UIrSi3 (space group I4mm), (100) surface, 8.2 Å film
functional: GGA-PBEsol
mean NN distance: 2.461 angstrom
film thickness t from the outermost nuclear positions: 6.499 angstrom
closest atom–atom distance: 2.280 angstrom

Ge2Bi3SbTe8 (space group Cm, no. 8)
functional: LDA
remark: doubtful: it includes the strain energy of another functional's geometry
E_form: -0.14 eV/atom

NpS (space group Fm-3m)
functional: MACE-MPA-0 (machine-learned potential)
volume: 20.9 Å³/atom

LiBa2Fe2N3 (space group C2/c, no. 15)
functional: PBEsol+DMFT
largest persistent d-electron local moment in the paramagnet: 2.131 Bohr magnetons
maximum instantaneous local moment of a d shell: 2.521 Bohr magnetons

TiRu4Si3 (space group Pmmm, no. 47)
functional: r²SCAN
bulk modulus: 268 GPa

LuScS2Br2, I_Br defect (next to 2 Lu) in a sheet, on 1 of 12 sublattice sites
functional: SevenNet-0 (machine-learned potential)
substitution energy E_sub: 0.62 eV

Fe4NiAl3 (space group Cmmm, no. 65)
functional: PET-OMat-S (machine-learned potential)
remark: doubtful: the cell and its end members may not have kept one structure
energy of mixing ΔE_mix (reference states: Fe5Al3 and Ni5Al3, both in space group Cmmm): 108.9 meV/atom

Mn3N2 (space group I4/mmm), Ag substituting for Mn (5-fold site), 1 in 24
functional: GGA-PBEsol
electronic density of states near the Fermi level (within about 0.4 eV): 0.626 states/eV per atom
spin polarization P close to the Fermi level: 9.58 %
net spin magnetic moment per cell: 1.814 Bohr magnetons
largest local magnetic moment (spin contribution): 2.690 Bohr magnetons

Mo2RuAl5 (space group P4/mmm, no. 123), neutral V_Al defect (next to 8 Al and 4 Mo), vs. pure elements, 32 atoms/cell
functional: mBEEF
remark: doubtful: it includes the strain energy of another functional's geometry
ΔE_f: 1.60 eV

Ti12AgIn3 (space group P4/mmm, no. 123), Cd_In defect (site 2 of 2), on 1 of 6 sublattice sites
functional: PET-OMat-S (machine-learned potential)
substitution energy E_sub: 0.64 eV

LaSn, (001) slab, ~13 Å thick, outermost La replaced by Eu
functional: GGA-PBEsol
electron work function: 3.37 eV

Fe3CoB2 (space group Fmm2, no. 42)
functional: r²SCAN
electronic density of states near the Fermi level (within about 0.4 eV): 0.534 states/eV per atom
spin polarization P close to the Fermi level: -54.76 %
largest local magnetic moment (spin contribution): 2.566 Bohr magnetons
energy of mixing ΔE_mix (reference states: Fe2B and Co2B, both in space group I4/mcm): -5.255 meV/atom

ScWO4 (space group Cmmm, no. 65)
functional: PET-OMat-S (machine-learned potential)
remark: doubtful: it relaxed to a cell whose proportions differ from the given one's by over 8%; without LO-TO splitting
top zone-centre optical mode: 786 1/cm

Pd2Sn3 (space group P63/mmc)
functional: LDA
electronic density of states near the Fermi level (within about 0.2 eV): 0.318 states/eV per atom

VCrFe2(1 1 0) surface (space group F-43m, no. 216), film 6.0 angstroms in thickness
functional: AM05
remark: doubtful: it includes the strain energy of another functional's geometry
E_surf: 3.24 J m-2

SrHN(1 1 0) surface (space group I4mm, no. 107), film 10.6 angstroms in thickness
functional: HSE
E_vac − E_VBM: 2.90 eV

MnTiO3 (space group Pnma)
functional: r²SCAN
remark: not the ground state
volume: 10.3 Å³/atom
lab value: MnTiO3 (R-3): volume 10.89 Å³/atom (diffraction)

La2Hf (space group Immm, no. 71)
functional: LDA
electronic density of states near the Fermi level (within about 0.4 eV): 1.551 states/eV per atom

copper(II) tantalate (space group P-1, no. 2)
functional: GGA-PBEsol
remark: doubtful: the cells may differ in a second way, such as a distortion that only some of them made, so their differences needn't come from the stated change
volume: 12.4 Å³/atom

strontium orthostannate (space group P4_2/ncm, no. 138), Te_Sn defect, on 1 of 4 sublattice sites
functional: r2SCAN-L
remark: doubtful: it includes the strain energy of another functional's geometry
substitution energy E_sub: 3.40 eV

BaPbMgN6Ge6O6 (space group R3, no. 146)
functional: HSE12s
remark: doubtful: it includes the strain energy of another functional's geometry
energy of mixing ΔE_mix (reference states: Ba2MgN6Ge6O6 and Pb2MgN6Ge6O6, both in space group R-3): 4.577 meV/atom

In4S2Se3Te (space group Pm, no. 6), 2D slab, 1-layer slab
functional: HSE06+D3
remark: doubtful
E_vac − E_VBM: 6.21 eV

TiMnIr2Co2Al2 (space group P-4m2, no. 115), neutral Co_Ti defect, vs. pure elements, 32 atoms/cell
functional: r²SCAN
ΔE_f: 2.22 eV

FeCoPdNi(1 1 0) surface (space group P4mm, no. 99), film 7.2 angstroms in thickness
functional: PET-OMat-S (machine-learned potential)
E_surf: 1.97 J m-2